DFT results

crystal & symmetry & case & theory & remark & result & measured \\
\hline
KSe4Cl & F-43m & at 4.5 GPa & DFT (PBE) & - & volume per atom 34.8 Å3/atom & - \\
MoReS2Te2 & Imm2 & (001)-plane biaxial strain: +2% & DFT (PBE) & - & D(E) averaged from about 0.4 eV below to about 0.4 eV above E_F 0.398 states/eV per atom & - \\
KLiTa2O6 & Pmm2 & - & SevenNet-0 (machine-learned potential) & - & E_form -2.69 eV atom⁻¹ & - \\
Cu2Sc2S3Se & C2 & - & GLLB-SC & - & average electron effective mass 1.00 m0 & - \\
PbSe & Cmcm & - & rev-vdW-DF2 & - & longest Pb–neighbour distance in the first coordination sphere 3.097 angstrom & - \\
La2O3 & P-3m1 & (10-10)-plane biaxial strain: -2.4% & PET-MAD-S 1.6 (machine-learned potential) & - & frequency of the lowest Γ-point optical mode (negative values denote imaginary frequencies) 92.85 cm-1 & - \\
Ga4P3N & Cm & (010)-plane biaxial strain: +1.2% & DFT (PBE) & - & volume per atom 18.7 Å3/atom & - \\
Ag2CuSn & Pm & - & revPBE+D3(BJ) & - & D(E) averaged from about 0.2 eV below to about 0.2 eV above E_F 0.284 states/eV per atom & - \\
Cu2CdSnO4 & C2/m & -1.5% biaxial strain in the (001) plane & PBE+U+D3(BJ) & - & theoretical band gap E_g 0.17 eV & - \\
ScInN2 & P4/mmm & +3.6% uniaxial strain along [110], other dimensions held & GW (G0W0@PBE) & - & theoretical band gap E_g 0.46 eV & - \\
EuRu2GaAs & I4mm & (001)-plane biaxial strain: -0.75% & MACE-MPA-0 (machine-learned potential) & - & strain energy 0.995 meV atom⁻¹; mean in-plane normal stress in the tension-positive convention -1.116 GPa & - \\
Mg2Cu & P6_222 & -1% strain applied along the [1-100] axis & r2SCAN meta-GGA & - & D(E) averaged from about 0.4 eV below to about 0.4 eV above E_F 0.306 states/eV per atom; strain energy 0.562 meV atom⁻¹; applied uniaxial stress (σ > 0 for tension) -0.837 GPa & - \\
Ga5P2As3 & Cm & - & PET-OMat-S (machine-learned potential) & - & E_form -0.36 eV atom⁻¹ & - \\
WMoN2 & P3m1 & (0001)-plane biaxial strain: -0.8% & DFT (PBE) & - & volume per atom 10.1 Å3/atom & - \\
YSc2In2N5 & R-3m & - & DFT (PBEsol) & - & theoretical band gap E_g 1.26 eV & - \\
NaF & P6_3/mmc & - & WC & - & theoretical smallest direct gap 5.752 eV & NaF (Fm-3m): band gap = 11.5 eV \\
Cr2SeTe & Pmn2_1 & uniaxial strain ∥ [100]: +2.4%, transverse dimensions constant & DFT (PBEsol) & - & average nearest-neighbor distance 2.650 angstrom; shortest center-to-vertex distance in the Se coordination polyhedron 2.609 angstrom; longest Se–neighbour distance in the first coordination sphere 2.627 angstrom & - \\
bcc Sn & - & - & DFT (PBEsol) & doubtful & E − E(Pm-3m) -35.83 meV atom⁻¹ & - \\
La2NiSiO6 & P4/mmm & - & DFT (PBEsol) & - & volume per atom 10.8 Å3/atom & - \\
HfGeSi4N8 & R3m & (10-10)-plane biaxial strain: -2% & optB88-vdW & - & average electron effective mass 0.37 m0 & - \\
SnHfO2S & P4/mmm & - & GLLB-SC & - & directionally averaged hole effective mass (harmonic mean) 0.157 m0 & - \\
LaB6 & Pm-3m & +4.5% shear strain between [110] and [001] & DFT (PBEsol) & - & D(E) averaged from about 0.2 eV below to about 0.2 eV above E_F 0.140 states/eV per atom & - \\
In2PSb & P3m1 & - & optB88-vdW & - & frequency of the lowest Γ-point optical mode (negative values denote imaginary frequencies) 33.50 cm-1 & - \\
CdTe & P63/mmc & on the lattice of MnTe & RPBE & doubtful & D(E) averaged from about 0.2 eV below to about 0.2 eV above E_F 0.179 states/eV per atom & - \\
MgZnSn2O6 & R3 & +1.5% biaxial strain parallel to (0001), zero out-of-plane strain & r2SCAN+D3(BJ) & - & directionally averaged hole effective mass (harmonic mean) 2.130 m0 & - \\
Cu2Hg2N & P4/mmm & - & DFT (PBEsol) & doubtful: it relaxed to a cell whose proportions differ from the given one's by over 8% & E_form 0.37 eV atom⁻¹ & - \\
KLaRu2O6 & P4/mmm & - & DFT (PBEsol) & - & D(E) averaged from about 0.2 eV below to about 0.2 eV above E_F 0.716 states/eV per atom & - \\
antifluorite Na2O & - & - & PET-OMAD-S (machine-learned potential) & - & G_VRH 29.86 GPa; Hill Young's modulus E_H 74.42 GPa; C11 105.6 GPa; C12 20.48 GPa; C44 23.49 GPa; ν (Hill average) 0.246 & - \\
NbTi2TaSi4 & Pmmm & at 16 GPa & DFT-LDA & - & D(E) averaged from about 0.2 eV below to about 0.2 eV above E_F 0.502 states/eV per atom & - \\
Pb6SSe2Te3 & C2 & - & GLLB-SC & doubtful & average electron effective mass 0.18 m0 & - \\
GeSb2Te4 & I-4m2 & - & SCAN & doubtful: it includes the strain energy of another functional's geometry & E_form 0.00 eV atom⁻¹ & GeSb2Te4 (phase not stated): formation enthalpy = -92 kJ/mol \\
CuInGeSe4 & I-4 & (001)-plane biaxial strain: -1% & AM05 & - & strain energy 0.583 meV atom⁻¹; mean in-plane normal stress in the tension-positive convention -0.356 GPa & - \\